vdW-DF2 predicts that divanadium carbide in Pbcn has a lattice constant a of 4.592 Å, a lattice constant b of 5.864 Å and a lattice constant c of 5.112 Å. Experiment gives it a = 4.57, b = 5.742, c = 5.026 Å (diffraction, on the paper's own axes). PBEsol-1/2 predicts that stannite Cu2CdSnSe4 in I-42m (on the r2SCAN structure) has a calculated band gap of 0.5 eV. As measured, it has a band gap of 0.89 eV (tetragonal). DD-r2SCANH with spin-orbit coupling predicts that chalcopyrite cadmium silicon phosphide (at the r²SCAN equilibrium geometry) has a calculated least direct gap of 2.09 eV. In the lab, it shows a smallest direct gap of 2.65 eV (298 K). vdW-DF3-opt2 gives chalcopyrite zinc silicon phosphide in I-42d a calculated least direct gap of 1.29 eV. Experimentally, it has a smallest direct gap of 3.03 eV (80 K, thermoreflection). PBE predicts that Ni3Sn4 in C2/m has a bulk modulus of 99 GPa. DD-r2SCANH with spin-orbit coupling gives arsenic(III) iodide in R-3 (geometry: r2SCAN-rVV10) a calculated band gap of 2.7 eV. Experiment gives AsI3 (R-3) a band gap of 2.31 eV (90 K, indirect, optical absorption). BLYP gives Mn<sub>3</sub>Sm<sub>2</sub>Sb<sub>4</sub>S<sub>12</sub> in C2/m (remark: in its own antiferromagnetic order; 4f moments left out) a magnetic moment of 0.0 μB per atom. r2SCAN+D3 gives LiI in Fm-3m an electronic permittivity of 3.89. Experimentally, it has an electronic permittivity of 3.89 (low temperature).